[SevenNet-0 (machine-learned potential)] Mg2HfTiIr2Zn2 (No. 115): lowest optical phonon at the zone centre (negative if imaginary) = -39.98 cm⁻¹
[r²SCAN] WTiSn2Se8 (No. 12), -1% biaxial strain parallel to (001) (remark: doubtful: the average over energy may be far from the value at the Fermi level itself, and can even change the other way): density of states within about 0.4 eV of the Fermi level = 0.453 states/eV per atom
[DD-r²SCANH] C38H22 (P21/c), at 1 GPa: calculated band gap = 2.22 eV
[GGA-PBEsol] Ruddlesden–Popper Sr3Ti2O7 (I4/mmm), -4.5% biaxial strain in the (110) plane: hole mass (harmonic mean over directions) = 1.369 m_e, energy relative to the unstrained cell = 57.38 meV/atom, mean in-plane stress, positive in tension = -16.99 GPa
[HSE06+D3(BJ)] CHN (No. 107): calculated band gap = 8.24 eV
[GGA-PBEsol] Ta2VSiC4 (No. 156), lattice parameters set to Ta2NbSiC4 values: density of states within about 0.2 eV of the Fermi level = 0.568 states/eV per atom
[r²SCAN] SrLaF5 (No. 15): calculated band gap = 7.58 eV
[r²SCAN] Nb3CN2 (No. 71): volume = 11.0 Å³/atom
[GGA-PBEsol] InGa2Sc3N6 (No. 38): hole mass (harmonic mean over directions) = 0.166 m_e
[GGA-PBEsol] Ti2CoNi (No. 139), lattice parameters set to Ti2CoAl values: mean distance to the nearest neighbour = 2.529 Å, mean distance from the Ni site to its 4 nearest neighbours = 2.624 Å
[AM05] GeSiO4 (Fdd2), +3% uniaxial strain along [001]: calculated band gap = 4.47 eV
[LAK] Sc2Cu2Sn (P4/mbm): volume = 18.6 Å³/atom
[PET-MAD-S 1.6 (machine-learned potential)] chalcopyrite copper aluminum disulfide (No. 122), +1% biaxial strain parallel to (001): energy relative to the unstrained cell = 0.991 meV/atom, mean in-plane stress, positive in tension = 0.873 GPa
[r²SCAN] dicobalt boride (No. 70): energy of formation = -0.21 eV/atom
[HSE] LaYAl2O6 (Pmma), Pmma order with 67% unlike pairs (remark: doubtful: it includes the strain energy of another functional's geometry): energy relative to the Imm2 order = 4.283 meV/atom
[vdW-DF] CaH2S2 (No. 164): volume = 20.8 Å³/atom
[SevenNet-l3i5 (machine-learned potential)] NbW6Mo (No. 123): shear modulus (Hill average) = 75.20 GPa, Young's modulus (Hill average) = 206.6 GPa, elastic constant C11 = 373.4 GPa, elastic constant C12 = 219.2 GPa, elastic constant C13 = 223.4 GPa, elastic constant C33 = 367.3 GPa
[r²SCAN] La2OS2 (No. 129): mean electron mass = 0.46 m_e
[PET-OMat-S (machine-learned potential)] rhombohedral lanthanum cobaltite, +1% biaxial strain parallel to (0001): volume = 11.7 Å³/atom; vs experiment: unstrained LaCoO3 (Pm-3m): volume = 11.15 Å³/atom (diffraction)
[B1WC] hafnium oxide (No. 29), -2.25% axial strain along [001] at fixed cross-section: calculated band gap = 5.89 eV; vs experiment: HfO2 (phase not stated): band gap = 5.6 eV (approximate, gate dielectric)
[rev-vdW-DF2] Hf2PtS6 (No. 148), P = 2 GPa: onset of strong absorption (10 per μm) = 1.448 eV, reflectance at 589 nm = 38.10 %, refractive index at 193 nm = 2.150, extinction coefficient at 193 nm = 1.701
[OFR2] TaNiGe (Pnma): volume = 13.9 Å³/atom
[rev-vdW-DF2] α-germanium selenide (No. 62), +1.5% biaxial strain parallel to (001): energy relative to the unstrained cell = 1.169 meV/atom, mean in-plane stress, positive in tension = 0.481 GPa
[HSE] Ba2VO3H (No. 71), P = 12 GPa: longest distance from V to its first shell of neighbours = 1.959 Å, change in volume = -9.208 %